[r2SCAN] KErTe2 (space group R-3m): mean atomic volume = 35.0 Å³/atom; vs experimental value: volume 34.06 Å³/atom (diffraction)
[r²SCAN+rVV10] Y4Bi3Te (space group R-3m): mean atomic volume = 30.7 Å³/atom
[r2SCAN] Zr4Zn2O (space group C2/m): mean atomic volume = 17.5 Å³/atom
[r2SCAN] B2 LaMg: mean atomic volume = 31.4 Å³/atom; vs experimental value: volume 31.17 Å³/atom (diffraction)
[r2SCAN] La3IrO7 (space group Cmcm): mean atomic volume = 14.5 Å³/atom
[r2SCAN] In3Si23 (space group Pm-3n): mean atomic volume = 20.3 Å³/atom
[r²SCAN+rVV10] Mg2Pd (space group Fd-3m): mean atomic volume = 17.9 Å³/atom
[r2SCAN] ZrRhBi (space group F-43m): mean atomic volume = 21.9 Å³/atom
[r2SCAN] Pd2Ag (space group Immm): mean atomic volume = 15.7 Å³/atom
[r2SCAN] NaCuHfSe3 (space group Pnma): mean atomic volume = 22.3 Å³/atom; vs experimental value: volume 22.00 Å³/atom (diffraction)
[r2SCAN] Zn2SiSe4 (space group I-42m): mean atomic volume = 24.0 Å³/atom
[rev-vdW-DF2] PrAlSi (space group I41md): mean atomic volume = 21.8 Å³/atom